First-principles data

formula  space group  case  functional  remark  highest optical phonon frequency at Γ [cm^-1]  measured
zinc-blende BP  F-43m  -2.4% uniaxial strain along [001], other dimensions held  PET-MAD-S 1.6 (machine-learned potential)  without LO-TO splitting  827  unstrained BP (zinc blende, F-43m): highest zone-centre phonon 794 cm⁻¹ (300 K, Raman scattering)
MoGa  Cmcm  -  MACE-MPA-0 (machine-learned potential)  without LO-TO splitting  217  -
lanthanum iron silicide (LaFe₂Si)  No. 166  -  HSE06  doubtful; without LO-TO splitting  355  -
Ca4Pt  Pm-3m  -  PBEsol  without LO-TO splitting  221  -
Sn3GeSi  R3m  -  PBEsol  without LO-TO splitting  353  -
half-Heusler IrTaGe  -  +2% (110) biaxial strain, out-of-plane dimension fixed  r2SCAN  without LO-TO splitting  197  -
HfTiWSi6  P2  -  PET-OMAD-S (machine-learned potential)  without LO-TO splitting  396  -
CuSnO3  Pnma  -  SevenNet-l3i5 (machine-learned potential)  without LO-TO splitting  614  -
strontium platinum oxide (SrPtO₃)  No. 186  -  PET-MAD-S 1.6 (machine-learned potential)  without LO-TO splitting  666  -
tantalum selenide (Ta₂Se)  No. 129  +3% biaxial strain parallel to (001)  r²SCAN+D3(BJ)  without LO-TO splitting  222  -
lithium peroxide (LiO)  No. 136  -  PBEsol  without LO-TO splitting  880  LiO (P63/mmc): highest zone-centre phonon 790 cm⁻¹ (powder, Raman)
C₅Si₃  No. 38  -  HSE06  without LO-TO splitting  1018  -
strontium gallium oxide (SrGa₄O₇)  No. 15  under uniaxial strain of +0.8% in the [001] direction  PBEsol  without LO-TO splitting  800  -
Mg2GeSiAs4  I-4  -  r2SCAN  without LO-TO splitting  384  -
In₂BNP₂  No. 8  -  PBEsol  without LO-TO splitting  934  -
Cu₂HgS₂Te  No. 156  -  PET-MAD-S 1.6 (machine-learned potential)  without LO-TO splitting  339  -
TiHfMoC3  Imm2  -  PET-OMAD-S (machine-learned potential)  without LO-TO splitting  671  -
hafnium vanadium silicide (HfV₂Si₆)  No. 21  -  PBEsol  without LO-TO splitting  425  -
Na3H2At  I4/mmm  +1% biaxial strain in the (001) plane  PBEsol  without LO-TO splitting  763  -
Ba2SrZn2  P-3m1  -  HSE06  without LO-TO splitting  113  -
Al₃P₂Bi  No. 115  -  PET-MAD-S 1.6 (machine-learned potential)  without LO-TO splitting  445  -
Ag₂MgSiS₄  No. 121  P = 4 GPa  r2SCAN  without LO-TO splitting  532  -
MgCN2  P63/mmc  -  PBEsol  without LO-TO splitting  2279  -
hafnium tin oxide (Hf₃SnO₈)  No. 121  +3.6% biaxial strain parallel to (001)  r2SCAN  without LO-TO splitting  672  -
Al₂Se₂Te  No. 109  under uniaxial strain of -1.5% in the [100] direction  PBEsol  without LO-TO splitting  429  -
sodium lithium zirconium selenide (NaLiZrSe₃)  No. 12  +1.6% (001) biaxial strain, out-of-plane dimension fixed  HSE06  without LO-TO splitting  277  -
arsenopyrite-type FeAsTe  -  -  PBE0  without LO-TO splitting  350  -
vacancy-ordered double perovskite rubidium hexachlorostannate  No. 225  under uniaxial strain of -1% in the [001] direction  r²SCAN+D3(BJ)  without LO-TO splitting  314  unstrained Rb2SnCl6 (Fm-3m): highest zone-centre phonon 318.2 cm⁻¹ (single crystal, 295 K, Raman)
yttrium hafnium niobium oxide (YHf₂NbO₈)  No. 82  -  PBEsol  without LO-TO splitting  774  -
ZnCu₂SiSSe₃  No. 8  +1.6% biaxial strain parallel to (001)  PBE0  without LO-TO splitting  467  -
tungsten oxytetrafluoride (WOF₄)  No. 79  -  rVV10  without LO-TO splitting  852  -
intermetallic TaRh  No. 51  -  HSE06  without LO-TO splitting  198  -